DFT results

We ran DFT (r2SCAN) on Cr6NiPt (Pm-3) (spin polarization neglected) and found that its shear modulus G is 90 GPa and its Young's modulus is 241 GPa.
When HfHg (P4/nmm) is calculated with DFT (r2SCAN), the shear modulus G is 30 GPa and the Young's modulus is 82 GPa.
When Mn3GaN (manganese gallium nitride) (Pm-3m) is calculated with DFT (r2SCAN), the shear modulus G is 67 GPa and the Young's modulus is 165 GPa.
When calcite-type chromium borate is calculated with DFT (PBE), the shear modulus G is 111 GPa and the Young's modulus is 280 GPa.
When Pr2Co2Al (Immm) is calculated with DFT (PBE), the shear modulus G is 19 GPa and the Young's modulus is 54 GPa.
When KCuSe (P6_3/mmc) is calculated with DFT (r2SCAN), the shear modulus G is 25 GPa and the Young's modulus is 63 GPa.
We ran DFT (r2SCAN) on Ca3Si2P4 (P21/c) and found that its shear modulus G is 45 GPa and its Young's modulus is 109 GPa.
When MgB2 (magnesium diboride) (I4_1/amd) is calculated with DFT (r2SCAN), the shear modulus G is 125 GPa and the Young's modulus is 298 GPa. Measurements on MgB2 (P6/mmm) find a shear modulus of 115.3 GPa (ceramic, resonant ultrasound spectroscopy) and a Young's modulus of 273.5 GPa (ceramic, resonant ultrasound spectroscopy).
When TiTa4As3P2 (P6_3/mmc) is calculated with DFT (r2SCAN), the shear modulus G is 116 GPa and the Young's modulus is 286 GPa.
We ran DFT (PBE) on LaCoSi (P2_13) and found that its shear modulus G is 26.8 GPa and its Young's modulus is 73 GPa.
When monoclinic lithium zirconate (C2/c) is calculated with DFT (r2SCAN), the shear modulus G is 59 GPa and the Young's modulus is 150 GPa.
When MgScS2 (I4_1/amd) (spin polarization neglected) is calculated with DFT (r2SCAN), the shear modulus G is 54 GPa and the Young's modulus is 135 GPa.
When Pa3Ni3Sb4 (I-43d) (spin polarization neglected) is calculated with r2SCAN+rVV10, the shear modulus G is 70.4 GPa and the Young's modulus is 179 GPa.
When Rb3Mg2PbBi3 (Pmmn) is calculated with r2SCAN+rVV10, the shear modulus G is 9 GPa and the Young's modulus is 23 GPa.
We ran DFT (PBE) on V5SnC3H (Pmn2_1) and found that its shear modulus G is 108 GPa and its Young's modulus is 276 GPa.
We ran DFT (PBE) on Hf4TiGa3 (I4/mcm) and found that its shear modulus G is 50 GPa and its Young's modulus is 132 GPa.
When MgIr2Se4 (Fd-3m) is calculated with DFT (r2SCAN), the shear modulus G is 37 GPa and the Young's modulus is 99 GPa.
When Zr3Fe3Ga2Si (P-62m) is calculated with DFT (PBE), the shear modulus G is 78 GPa and the Young's modulus is 195 GPa.
We ran DFT (r2SCAN) on Sc2CuAl3 (P6_3/mmc) and found that its shear modulus G is 76 GPa and its Young's modulus is 182 GPa.
We ran DFT (r2SCAN) on BaNiF6 (barium hexafluoronickelate(IV)) (R-3m) and found that its shear modulus G is 25 GPa and its Young's modulus is 66 GPa.
When Ac2TiMoO6 (P21/c) is calculated with r2SCAN+U, the shear modulus G is 48 GPa and the Young's modulus is 130 GPa.
When EuPdGa2 (Cmcm) is calculated with DFT (r2SCAN), the shear modulus G is 21 GPa and the Young's modulus is 55 GPa.
We ran DFT (r2SCAN) on LuZnIn (P63mc) and found that its shear modulus G is 56 GPa and its Young's modulus is 135 GPa.
We ran DFT (r2SCAN) on EuZnGe (P6_3/mmc) and found that its shear modulus G is 44 GPa and its Young's modulus is 105 GPa.